Calculated properties

Experimentally, unstrained SiO2 (P42/mnm) has a thermal conductivity of 80 W/(m K) (single crystal, 295 K, time-domain thermoreflectance). At the PET-MAD-S 1.6 (machine-learned potential) level, rutile-type SiO2 (uniaxial strain ε = +2% along [110]) shows a mean lattice thermal conductivity at 300 K of 58.91 W/(m K), a lattice thermal conductivity across the c axis at 300 K of 44.69 W/(m K), a lattice thermal conductivity along the c axis at 300 K of 87.36 W/(m K) and a mean lattice thermal conductivity at 300 K with a single isotope of each element of 59.82 W/(m K).
According to LAK, ordered Sc0.5Al0.5N in No. 156 (remark: doubtful) has a mean electron effective mass of 0.85 m_e.
At the PET-OMat-S (machine-learned potential) level, SnPb2SSe2 in No. 107 (remark: without LO-TO splitting) shows a highest zone-center phonon frequency of 170 cm-1.
At the PBE+SOC level, ordered In0.5Ga0.5Sb in No. 123 shows a density of states within about 0.2 eV of the Fermi level of 0.510 states/eV per atom.
According to DFT-PBEsol, B1 SrTe (biaxially strained by +1.6% in the (001) plane) has a volume of 37.2 Å³/atom.
According to DFT-PBEsol, ordered Cs0.5Rb0.5Br in No. 123 has a density of 3.604 g/cm³, a mean distance to the nearest neighbour of 3.518 Å, a mean distance from Rb to its 6 nearest neighbours of 3.519 Å and a mean distance from Cs to its 6 nearest neighbours of 3.519 Å.
According to DFT-r2SCAN, NbVSi in P3m1 has a volume of 16.0 Å³/atom.
At the DFT-PBEsol level, Re2Nb in No. 139 shows a calculated band gap of 0.00 eV.
When BN (F-43m) at ambient pressure is measured, the volume is 5.91 Å³/atom (diffraction). According to WC, BN in F-43m (at 16 GPa) has a volume of 5.6 Å³/atom.
According to PBE0, In4P3As in P-43m (on the lattice of In4P3Sb) has a calculated band gap of 1.33 eV.
According to DFT-r2SCAN, AlGaSb2 in P-4m2 has an energy of mixing from GaSb and AlSb in the F-43m structure of 3.981 meV/atom.
Measurements on unstrained LiCoO2 (R-3m) find a = 2.813, c = 14.042 Å (powder, hydrothermal, 200 C, 150 nm platelets, XRD). Measurements on unstrained LiCoO2 (layered rhombohedral, R-3m) find a density of 5.05 g/cm³. According to DFT-PBEsol, layered LiCoO2 in R-3m (+0.75% biaxial strain in the (0001) plane) has a lattice constant a of 2.836 Å, a lattice constant c of 13.73 Å, a density of 5.098 g/cm³, a mean distance to the nearest neighbour of 1.958 Å, a shortest distance from Co to its first shell of neighbours of 1.913 Å and a longest distance from Co to its first shell of neighbours of 1.913 Å.
At the PET-OMAD-S (machine-learned potential) level, ordered Mg0.5Zn0.5O in No. 166 (uniaxially strained by +1.6% along [1-100], zero transverse strain) shows a lowest optical phonon at the zone centre (negative if imaginary) of 155.9 cm⁻¹.
At the DFT-PBEsol level, vacancy-ordered double perovskite SnCs2Cl6 (biaxially strained by +1% in the (001) plane) (remark: doubtful) shows a hole mass (harmonic mean over directions) of 1.707 m_e.
At the DFT-PBEsol level, cubic TaKO3 (biaxially strained by -3.6% in the (001) plane) shows an energy relative to the unstrained cell of 60.24 meV/atom and a mean in-plane stress, positive in tension of -22.64 GPa.
At the DFT-PBEsol level, Zr3RuN4 in No. 139 (fixed HfZr3N4 cell) shows a mean distance to the nearest neighbour of 2.260 Å and a mean distance from the Ru site to its 6 nearest neighbours of 2.279 Å.